DFT results

AM05 predicts that the (11-20) surface of Ti2VC (titanium vanadium carbide) in P63/mmc (4.4 Å slab) has an electronic DOS in a window of about ±0.2 eV centered on the Fermi energy of 0.863 states/eV per atom.

PET-MAD-S 1.6 (machine-learned potential) predicts that the (110) surface of Mg4GaSn5 in P4/mmm (9.4 Å film) has a surface energy γ of 0.5 J m-2.

HSE06 predicts that the (10-10) surface of Y-Pt-In-Ga compound Y2Pt4InGa in P-3m1 (7.7 Å slab) (remark: doubtful) has an electronic DOS in a window of about ±0.2 eV centered on the Fermi energy of 0.372 states/eV per atom.

HSE06 predicts that Se substituting for O in scheelite-type LuVO4 in I41/a (6.25% Se) has a calculated maximum bandgap in the neighbourhood of the Fermi energy of 2.279 eV and a calculated energy gap between occupied and unoccupied states of 2.279 eV. When undoped LuVO4 (I41/amd) is measured, the band gap is 3.87 eV (luminescence excitation spectra).

HSE06 predicts that the neutral Cu_Si defect in Ag2CuSiS4 in I-4 (32-atom simulation cell, with respect to the elemental phases) (remark: doubtful: it includes the strain energy of another functional's geometry) has an E_f of 3.7 eV.

PBEsol predicts that BaAgSi (barium silver silicide) in P63/mmc has a bulk modulus B of 52 GPa.

HSE06 predicts that NaAuO2 (sodium gold oxide) in Cmcm has a calculated minimum direct energy gap of 3.525 eV.

PBEsol gives the Li_Cu defect in Ti5CuSb2 (titanium copper antimonide) in C2/c (1 in every 4 substituted) an electronic DOS in a window of about ±0.4 eV centered on the Fermi energy of 1.180 states/eV per atom.

HSE06 predicts that La2AsSe in I41/amd has an electronic DOS in a window of about ±0.2 eV centered on the Fermi energy of 0.325 states/eV per atom.

r2SCAN gives the (100) surface of CdHg2S3 (cadmium mercury sulfide) in Imm2 (6.2 Å slab) a VBM depth below vacuum of 5.9 eV.

HISS gives the (110) surface of Pb3SnSe4 in P4/mmm (9.1 Å film) a calculated minimum direct energy gap of 0.987 eV.

r²SCAN+SOC gives the (100) surface of CsAc2F7 in Cmmm (15.5 Å film) (remark: doubtful: it includes the strain energy of another functional's geometry) a surface energy γ of 0.4 J m-2.